Simulation summary

Sc4PdZn3 (space group P4/mmm), (110) surface plane | DFT (r2SCAN) | surface energy: 1.41 J/m²
Hf3SnO8 (space group P2) | r²SCAN, at 300 K with vibrations | volume at 300 K with vibrations by r2SCAN: 12.24 Å³ per atom
In4Se3S (space group P63mc) | AMSET without the carriers' screening of phonons (r²SCAN's bands fitted to HSE06's, with spin-orbit coupling) | Seebeck coefficient with 10¹⁹ holes per cm³ at 600 K by AMSET: 337 μV/K | rate at which polar phonons scatter holes in the pure crystal at 600 K: 112.3 per ps
BiSbTe2 (space group P3m1) | DFT (r2SCAN) | width of the hyperbolic range of photon energy: 0.00 eV | chroma C*: 2 | lightness L*: 86 | redness a*: -2 | yellowness b*: 1 | share of sunlight that a flat surface absorbs: 39 %
ScZrGe4 (space group Amm2) | DFT (r2SCAN) | formation energy: -0.61 eV per atom
Mo2O3 (space group R-3c) | Boltzmann equation in the hybrid HSE06 | share of the lattice thermal conductivity that is tunnelling between modes at 300 K by the Boltzmann equation in HSE06: 4.39 % | mean width of the phonons, as a share of their frequency, at 300 K by the Boltzmann equation in HSE06: 2.29 %
CsZnAuSe2 (space group Cmme), temperature: 900, carriers: electrons, doping: 19 | DFT (r2SCAN) | mobility of electrons at 900 K by AMSET along the second-best axis: 7 cm²/(V s) | share of polar phonons in the pure crystal's scattering of electrons at 900 K: 96 % | rate at which polar phonons scatter electrons in the pure crystal at 900 K: 495.2 per ps | mobility with 10¹⁹ electrons per cm³ at 900 K by AMSET: 6 cm²/(V s) | conductivity with 10¹⁹ electrons per cm³ at 900 K by AMSET: 10 S/cm | peak power factor with electrons at 900 K by AMSET along the best axis: 12.9 μW/(cm K²)
Gd2W3O12 (space group C2/c) | hybrid DFT (HSE06) | computed least direct gap: 5.29 eV | computed band gap with spin-orbit coupling: 5.21 eV
ZrSe5 (space group Cmcm) | rev-vdW-DF2 | formation energy: -0.71 eV per atom
Mg2CoNb2O8 (space group C2/c) | HSE06, on the structure from r²SCAN+U | electronic permittivity in HSE06: 4.14
Sr3Ga3N5 (space group P-1) | DFT (r2SCAN) | formation energy: -0.77 eV per atom
cubic diamond (C) | hybrid DFT (HSE06) | computed least direct gap: 7.03 eV | density: 3.58 g/cm³ | energy above competing phases: 63 meV/atom [measured: smallest direct gap 7.3 eV (ultraviolet reflectance with Kramers-Kronig analysis), density 3.52 g/cm³ (diamond, 300 K)]
MgHgTe2 (space group R3m) | DFT (r2SCAN) | density: 5.74 g/cm³ | energy above competing phases: 10 meV/atom
ZnBeO2 (space group Pna21) | r²SCANh, of the electrons alone, at long wavelengths | birefringence: 0.029 | refractive index: 1.843
HfTi4N (space group C2/c), (10-1) surface plane | DFT (PBEsol) | work function: 3.49 eV
V5Al2C3 (space group R-3m) | DFT (r2SCAN) | product of λ and the phonons' mean square energy in r2SCAN, with any correction for spin-orbit coupling: 633 meV² | logarithmic mean energy of the phonons that couple in r2SCAN, with any correction for spin-orbit coupling: 36.0 meV | depairing current density without defects: 0.00 MA/cm²
BiReO4 (space group Cmcm), (102) surface plane | DFT (r2SCAN) | work function: 4.71 eV
P (space group C2/m) | HSE06+D3 | computed least direct gap: 3.25 eV | density: 2.24 g/cm³ | energy above competing phases: 257 meV/atom [measured: P (cubic P4, I-43m): density 1820 kg/m³ (298 K); P (orthorhombic layered black phosphorus, Cmce): band gap 0.3 eV (electrical measurements)]
Sn5Se7 (space group C2/m) | Boltzmann equation in r²SCAN (remark: without scattering by electrons) | ratio of the lattice thermal conductivity in r2SCAN at 300 K in the best direction to that in the worst: 4.83 | lattice thermal conductivity in r2SCAN at 300 K in the worst direction: 0.36 W/(m K) | mean lattice thermal conductivity at 300 K by the Boltzmann equation in r2SCAN: 0.85 W/(m K)
CaAu3Si (space group P4/nmm) | DFT (r2SCAN) | volume: 20.4 Å³ per atom
Ti3MoN4 (space group Pm-3m) | DFT (r2SCAN) | spin polarisation of the current, negative for the minority spin: 0.00 % | lowest plasma frequency of any direction: 7.48 eV | highest plasma frequency of any direction: 7.48 eV | resistivity times mean free path: 5.6 10⁻¹⁶ Ω m² | resistivity times mean free path, along the best axis: 5.6 10⁻¹⁶ Ω m² | resistivity times mean free path, along the worst axis: 5.6 10⁻¹⁶ Ω m²
Sc3Sb2Te (space group I4/mmm) | DFT (r2SCAN) | density: 5.50 g/cm³ | energy above competing phases: 23 meV/atom | cohesive energy: 4.44 eV/atom | states at Fermi level: 0.36 per eV per atom
Sc2HfS4 (space group Cmmm) | isotropic Eliashberg theory in r²SCAN | superconducting temperature by isotropic Eliashberg theory: 3.9 K
Ruddlesden-Popper Ca3Ti2O7 | derived from AMSET without the carriers' screening of phonons (r²SCAN's bands fitted to HSE06's, with spin-orbit coupling), and from the phonons' Boltzmann equation (r²SCAN) | peak figure of merit with holes at 900 K for the lattice scaled from 300 K: 0.0934
Y2Ti2O7 (space group P21/c), (010) surface plane | DFT (r2SCAN) | surface energy: 1.13 J/m²
ordered Sc0.25In0.75N (space group Cm), temperature: 300, mass of: Sc, mass: 114.8 | Boltzmann equation in r²SCAN, with Sc's mass set to 114.8 | share of the lattice thermal conductivity that is tunnelling between modes at 300 K by the Boltzmann equation in r2SCAN, with one element's mass changed: 0.00 % | share of the heat-carrying phonons' scattering that is by four-phonon collisions at 300 K by the Boltzmann equation in r2SCAN, with one element's mass changed: 7.0 % | free path beyond which half of the heat is carried at 300 K by the Boltzmann equation in r2SCAN, with one element's mass changed: 175.0 nm | lattice thermal conductivity along a at 300 K by the Boltzmann equation in r2SCAN, with one element's mass changed: 73.84 W/(m K) | lattice thermal conductivity along b at 300 K by the Boltzmann equation in r2SCAN, with one element's mass changed: 82.95 W/(m K) | lattice thermal conductivity along c at 300 K by the Boltzmann equation in r2SCAN, with one element's mass changed: 73.69 W/(m K)
Sr2LaBeO5 (space group Pnma) | r²SCAN+rVV10 (remark: the magnetic order is undecided) | largest atomic moment: 0.52 μB | magnetisation: 0.10 T | lead of parallel spins over the best other order: 1 meV per magnetic atom
Cr3(P2O7)2 (space group P-1) | r²SCAN+U | formation energy: -2.43 eV per atom
MgAs2O6 (space group P-31m) | DFT (r2SCAN) | density: 5.00 g/cm³ | energy above competing phases: -49 meV/atom | cohesive energy: 4.49 eV/atom
Ag2HgSnTe3S (space group Cm) | r²SCAN+rVV10 | volume: 30.6 Å³ per atom
Sb3SiSe6 (space group R3), wavelength: 1400, thickness: 10 | DFT (r2SCAN) | least plasma energy over polarisations: 1.88 eV | ratio of the second-greatest to the greatest of the three principal plasma energies: 1 | reflectance at 1400 nm: 42 % | plasmonic quality −ε1/ε2 at 1400 nm: 0.00 | lightness L*: 72 | redness a*: 1
Au2HfIn (space group Fm-3m) | DFT (r2SCAN) | net magnetic moment: 0.00 μB per atom